DFT results

Calculations on SnSi₃Ge₄ [Pm, #6] with SCAN (remark: doubtful: the gap is so narrow that the bands may be crossed or inverted) yield a calculated VBM–CBM gap of 0.11 eV.
Calculations on MoFe₂B₄ [Immm, #71] (biaxially strained by +2.25% in the (100) plane) with WC yield a calculated VBM–CBM gap of 0.00 eV.
With DFT-PBEsol, we obtain for Zr₆CAs₅ [C2/m, #12] a calculated VBM–CBM gap of 0.00 eV.
With DFT-PBE, we obtain for ErReAg4 [F-43m] a calculated VBM–CBM gap of 0.00 eV.
With PBEsol+SOC, we obtain for GaBNP [P3m1, #156] (at the lattice parameters of AlBNP) a calculated VBM–CBM gap of 0.56 eV.
With HSEsol, we obtain for Na5MnO4 [Pmn21] (spins ferromagnetic) a calculated VBM–CBM gap of 2.77 eV.
With WC, we obtain for an atomically thin sheet of ZrTe₅ (zirconium pentatelluride) (+0.8% in-plane biaxial strain) a calculated VBM–CBM gap of 0.00 eV.
With DFT (LDA), we obtain for HfTaNb2N4 [P2/m] (at 10 GPa) a calculated VBM–CBM gap of 0.00 eV.
With HSE06@PBE, we obtain for TaNbO₅ [Pmn2₁, #31] (biaxially strained by -1.5% in the (001) plane) a calculated VBM–CBM gap of 3.91 eV.
Calculations on BaPt2Te3 [P41212] with HSE06@PBE yield a calculated VBM–CBM gap of 1.39 eV.
With LDA+U, we obtain for Ag₂CrO₄ (silver chromate) [Cmcm, #63] a calculated VBM–CBM gap of 1.03 eV. As measured, Ag2CrO4 (orthorhombic, Pnma) has a band gap of 1.74 eV (powder, UV-vis diffuse reflectance).
With revPBE, we obtain for LiInW₂O₈ (lithium indium tungstate) [C2/c, #15] ([100]–[010] shear strain: +3%) a calculated VBM–CBM gap of 3.15 eV.
Calculations on CsLiCoF₄ [P4/mmm, #123] with DFT-HSE06 yield a calculated VBM–CBM gap of 0.00 eV.
With r2SCAN+D3(BJ), we obtain for GaTe [R3m] a calculated VBM–CBM gap of 0.63 eV. When GaTe (layered, C2/m) is measured, the band gap is 1.8 eV (0 K).
Calculations on MnSnO3 [R3c] (+2% biaxial strain in the (0001) plane) with DFT-PBEsol yield a calculated VBM–CBM gap of 0.00 eV.
With mBJ, we obtain for Sn₂GeSi₃N₈ [Pm, #6] (uniaxial strain ∥ [001]: -1.2%) a calculated VBM–CBM gap of 2.81 eV.
Calculations on TaNb₃P₄ [Cmmm, #65] with LDA (VWN) yield a calculated VBM–CBM gap of 0.00 eV.
With DFT (LDA), we obtain for SnS₂ (tin disulfide) [Fd3̄m, #227] a calculated VBM–CBM gap of 1.00 eV. Measurements on SnS2 (hexagonal, P-3m1) find a band gap of 2.3 eV.
With DFT-HSE06, we obtain for half-Heusler GdNiSb a calculated VBM–CBM gap of 0.34 eV.
Calculations on B4 magnesium oxide (under an applied pressure of 6 GPa) with HSE06@PBE yield a calculated VBM–CBM gap of 5.25 eV. Measurements on MgO (Fm-3m) at ambient pressure find a band gap of 7.7 eV (approximate).
With DFT-r2SCAN, we obtain for WRu2Al [Fm-3m] (on the lattice of WFe2Al) a calculated VBM–CBM gap of 0.00 eV.
Calculations on demicheleite-(Cl) (bismuth sulfochloride) [Pnma, #62] with DFT (LDA) yield a calculated VBM–CBM gap of 1.69 eV. In the lab, BiSCl (Pnma) shows a band gap of 1.89 eV (SbSI type).
With DFT-PBE, we obtain for LuHfNbAl [Pmm2] a calculated VBM–CBM gap of 0.00 eV.
Calculations on Mg₂Hg₂S₃Se [P3m1, #156] with HSE06@PBE yield a calculated VBM–CBM gap of 0.98 eV.